PBEsol run on ordered Zr0.5Hf0.5C (R-3m) (remark: without LO-TO splitting) finished: highest zone-center phonon = 680 cm⁻¹
PBE run on AgInCr2O8 (I-4) (remark: doubtful) finished: formation energy = -1.43 eV per atom
PBE run on Ge1 Hf1 O4 (Cmmm), with the lattice vectors of HfSiO4 finished: mean distance to the nearest neighbour = 1.894 Å, mean distance from the Ge site to its 6 nearest neighbours = 1.895 Å
PBE+D3(BJ) run on α-SnO (P4/nmm), (001) biaxial strain, ε = -1.2% finished: density of states within about 0.2 eV of the Fermi level = 0.054 states/eV per atom, energy relative to the unstrained cell = 2.905 meV/atom, mean in-plane stress, positive in tension = -2.017 GPa
PBEsol run on Nb1 P1 (I4_1md), uniaxially strained by +1% along [001] finished: mean transverse strain = -0.275 %
PBE run on RuCo (C2/m) finished: density of states within about 0.2 eV of the Fermi level = 1.290 states/eV per atom, mean Fermi velocity = 3.089 10⁵ m/s, spin polarisation near the Fermi level = 7.48 %, largest spin moment on one atom = 0.981 μB
PBE run on Ge2 Mo1 Ni3 Si2 (Pm) finished: volume = 13.9 Å³ per atom
PBE run on thortveitite (Sc2Si2O7), (001)-plane biaxial strain: +3%, cell clamped out of plane finished: electron effective mass = 2.25 electron masses
PBEsol run on ordered Sc0.8In0.2N (R-3m) finished: electron effective mass = 0.36 electron masses
PBE run on MnAu (Pm-3m), on the lattice of MnZn finished: mean distance to the nearest neighbour = 2.620 Å, mean distance from the Au site to its 8 nearest neighbours = 2.620 Å
LDA run on Co2NiAg2CuAl6 (Pmm2) finished: magnetic moment = 0.02 μB per atom
r2SCAN+rVV10 run on 2H-MoTe2, under an applied pressure of 0.5 GPa finished: theoretical smallest direct gap = 1.091 eV; vs experiment: MoTe2 (P63/mmc): smallest direct gap = 1.06 eV (roughly, as the A exciton's energy, at an unstated temperature, by spectroscopic ellipsometry, on exfoliated multilayer flakes)
r2SCAN run on SrCrI6O18 (R3) finished: largest spin moment on one atom = 2.080 μB
PBE run on rhombohedral Sb, (0001) biaxial strain, ε = +1% (remark: doubtful) finished: density of states within about 0.2 eV of the Fermi level = 0.054 states/eV per atom
WC run on Si2 W1 (Immm), with the lattice vectors of TiSi2 finished: density of states within about 0.2 eV of the Fermi level = 0.310 states/eV per atom, mean Fermi velocity = 5.891 10⁵ m/s
SevenNet-0 (machine-learned potential) run on Fe1 Ga1 O6 Sb2 (R3), (0001) biaxial strain, ε = -1.5% finished: volume = 12.7 Å³ per atom
vdW-DF-C09 run on MnHg2Sn2 (Fmmm) finished: volume = 22.2 Å³ per atom
PBE run on Hf1 S1 (P6_3mc) finished: volume = 20.8 Å³ per atom
PET-OMat-S (machine-learned potential) run on Ge1 Ni3 Pt1 Si3 (Pm) finished: bulk modulus = 157 GPa
PBE run on Al1 In1 O3 (P6_3/mmc), under an applied pressure of 6 GPa finished: lattice constant a = 3.252 Å, lattice constant c = 11.91 Å, density = 5.778 g/cm³, mean distance to the nearest neighbour = 1.938 Å
PBE+D4 run on Al1 B3 N4 (Imm2), under an applied pressure of 6 GPa finished: electron effective mass = 0.45 electron masses
LDA run on Al1 As1 Ge1 Se1 (P4/mmm) finished: density of states within about 0.2 eV of the Fermi level = 0.204 states/eV per atom, mean Fermi velocity = 9.225 10⁵ m/s
WC run on Cs3 Sb1 (P6_3/mmc) finished: volume = 46.9 Å³ per atom
PET-OMat-S (machine-learned potential) run on In1 Li1 O6 V2 (P4/mmm) finished: lowest optical phonon at the zone centre (negative if imaginary) = -220.4 cm⁻¹
LDA run on CoCu (Cmmm) finished: volume = 10.5 Å³ per atom
PET-OMat-S (machine-learned potential) run on Cs1 I6 Rb1 Sn1 (F-43m), (111) biaxial strain, ε = -0.75% finished: volume = 47.3 Å³ per atom
LDA run on Se2 Zr1, 2D sheet finished: formation energy = -1.29 eV per atom
MACE-MPA-0 (machine-learned potential) run on Mo1 Nb1 Pt4 Si6 (Pm) finished: formation energy = -0.63 eV per atom
PBEsol run on Mo1 W2 (Fmmm), with the lattice vectors of TaW2 finished: mean distance to the nearest neighbour = 2.755 Å, mean distance from the Mo site to its 8 nearest neighbours = 2.762 Å
PBEsol run on InBN2 (R3m), at 2.5 GPa finished: theoretical smallest direct gap = 0.851 eV
WC run on Cu1 S1 Se1 Zn1 (P3m1), (10-10)-plane biaxial strain: +2%, cell clamped out of plane finished: density of states within about 0.2 eV of the Fermi level = 0.507 states/eV per atom, mean Fermi velocity = 3.699 10⁵ m/s
SevenNet-0 (machine-learned potential) run on GeSiO4 (P321) finished: formation energy = -2.23 eV per atom